First-principles data

Q: What does DFT-PBE give for the (100) surface of Sc5InN6 (space group C2/m, No. 12) (6.8 Å film)?
A: The electron affinity is 2.93 eV.

Task: estimate the HSE06@PBE result for the (11-20) surface of Ga2CS (space group R3m) (3.5 Å film).
Answer: theoretical minimum direct energy gap 2.671 eV

Task: estimate the revPBE result for the (001) surface of rock salt lanthanum arsenide (space group Fm-3m, No. 225) (12.2 Å film).
Answer: theoretical energy band gap 0.00 eV

Q: What does PBE+SOC give for a (001)-oriented slab of potassium (about 8 Å thick, with Li for the outermost K)?
A: The theoretical energy band gap is 0.00 eV.

Task: estimate the DFT-PBEsol result for the (100) surface of MnP-type palladium monosilicide (8.3 Å film).
Answer: mean nearest-neighbor separation 2.401 Å, film thickness measured between the outermost atomic centers 7.258 Å and minimum distance between any two atoms 2.360 Å

Task: estimate the vdW-DF-C09 result for Bi substituting for Mo (next to 6 Te) in Mo2SSeTe2 (space group P3m1) (1 in 8) (remark: doubtful: it includes the strain energy of another functional's geometry).
Answer: substitutional energy 3.45 eV

Q: What does RPBE give for the (100) surface of ZnCl2 (space group Pna21) (9.6 Å film)?
A: The electron affinity is 3.47 eV.

Task: estimate the DFT-r2SCAN result for the (10-11) surface of A-type lutetia (8.1 Å film).
Answer: electron affinity 1.81 eV
When Lu2O3 (Ia-3) is measured, the electron affinity is 2 eV.

Q: What does DFT-PBEsol give for the (001) surface of B20 CoSi (space group P213) (13.2 Å film)?
A: The WF is 4.63 eV.
Experiment gives CoSi (P213) a work function of 4.87 eV (polycrystal).

Q: What does HSE06@PBE give for the (010) surface of MgZn3O4 (space group Cm, No. 8) (4.9 Å film)?
A: The theoretical energy band gap is 3.63 eV.
Experiment gives MgZn3O4 (alloy, P63mc) a band gap of 3.83 eV (film, optical absorption).

Q: What does rev-vdW-DF2 give for the (010) surface of Pb3Se2Te (space group C2/c, No. 15) (6.6 Å film) (remark: doubtful: it includes the strain energy of another functional's geometry)?
A: The E_surf is 0.60 J/m².

Task: estimate the PET-MAD-S 1.6 (machine-learned potential) result for titanium dioxide-II (space group Pbcn, No. 60).
Answer: volume 10.2 A^3/atom
In experiments on TiO2 (P42/mnm), the volume is 10.41 Å³/atom (diffraction).

Task: estimate the DFT-PBE result for a sheet of TaNbS2Se2 (space group C2/m) (2 layers).
Answer: density of states N(E) averaged over approximately EF ± 0.2 eV 0.518 states/eV per atom

Q: What does SevenNet-0 (machine-learned potential) give for AgPd2AuSn2 (space group P-3m1) (remark: without LO-TO splitting)?
A: The highest-frequency Γ mode without LO–TO splitting is 127 1/cm.

Task: estimate the r2SCANh result for SiGeO4 (space group C2221, No. 20) (remark: doubtful: it includes the strain energy of another functional's geometry).
Answer: energy relative to the composition-weighted average of GeO2 and SiO2 in their P41212 forms 11.39 meV atom⁻¹

Q: What does DFT-PBE give for K2TaBiO6 (space group Fm-3m, No. 225)?
A: The Voigt–Reuss–Hill shear modulus is 94.91 GPa, the Young's modulus E in the Hill approximation is 230.0 GPa, the frequency of the highest optical mode at Γ in the computed cell is 782.5 1/cm, the isotropic Poisson ratio (VRH) is 0.212, the vL (polycrystal) is 6.238 km s⁻¹ and the polycrystalline shear wave velocity is 3.772 km s⁻¹.

Q: What does DFT (LDA) give for BaZrGe2 (space group Pmn21, No. 31)?
A: The density of states N(E) averaged over approximately EF ± 0.2 eV is 0.607 states/eV per atom.

Q: What does PBE+D3 give for neutral interstitial P in Ga4PAs3 (space group Amm2, No. 38) (32-atom cell, from the pure elements) (remark: doubtful: it includes the strain energy of another functional's geometry)?
A: The formation energy is 3.48 eV.

Task: estimate the HSE06@PBE result for Mg2H2O3 (space group P-3m1, No. 164).
Answer: theoretical energy band gap 6.00 eV

Q: What does DFT-PBEsol give for GeSSe (space group Pc, No. 7) (remark: doubtful: it includes the strain energy of another functional's geometry)?
A: The E_f is -0.26 eV/atom.

Q: What does DFT-r2SCAN give for In4AlP4As (space group Cm, No. 8)?
A: The mass density is 4.541 g cm⁻³, the mean nearest-neighbor separation is 2.490 Å, the a-axis length is 13.74 Å, the b-axis lattice constant is 4.134 Å, the cell parameter along the c axis is 10.13 Å and the lattice parameter β (conventional cell) is 119.5 deg.

Q: What does SevenNet-0 (machine-learned potential) give for Hf4CN3 (space group C2/m, No. 12) (remark: without LO-TO splitting)?
A: The highest-frequency Γ mode without LO–TO splitting is 584 1/cm.

Task: estimate the DFT-PBEsol result for a (001) film of TiSi2 (about 8 Å thick, with Hf for the outermost Ti).
Answer: WF 3.66 eV

Q: What does HSE06@PBE give for the (110) surface of zinc-blende GaP (space group F-43m) (5.8 Å film)?
A: The theoretical energy band gap is 1.14 eV.
In experiments on GaP (F-43m), the band gap is 2.3 eV (p-type).